DFT results

Crystal & Symmetry & Case & Theory & Remark & Result & measured \\
\hline
CdZn$_4$Se$_4$Te & Imm2, No. 44 & at 1 GPa & DFT-PBEsol & - & calculated band gap 0.67 eV & - \\
CdCN$_2$ & R$\bar{3}$m, No. 166 & - & DFT (LDA) & - & mean electronic relative permittivity 4.587; long-wavelength refractive index (mean over directions) 2.142; birefringence (extraordinary less ordinary index) 0.730 & - \\
Sr2ZnO2ClBr & I4mm & - & PBEsol+D3 & - & hole mass (harmonic mean over directions) 0.709 m_e & - \\
ZrTiZnN & P2/m, No. 10 & - & WC & - & density of states within about 0.4 eV of the Fermi level 0.571 states/eV per atom & - \\
ZnO & P3m1, No. 156 & - & PET-MAD-S 1.6 (machine-learned potential) & - & volume 11.8 Å³/atom & ZnO (P63mc): volume 11.90 Å³/atom (293 K, diffraction) \\
CsLaIn$_2$I$_6$ & R3, No. 146 & - & DFT-r2SCAN & without LO-TO splitting & highest zone-center phonon 126 cm-1 & - \\
ordered InAs$_{0.4}$Sb$_{0.6}$ & Imm2, No. 44 & - & DFT (LDA) & doubtful: it includes the strain energy of another functional's geometry & formation energy -0.11 eV/atom & - \\
KVF$_2$Cl$_2$ & P4/mmm, No. 123 & - & DFT-PBEsol & - & lowest optical phonon at the zone centre (negative if imaginary) 86.52 cm⁻¹ & - \\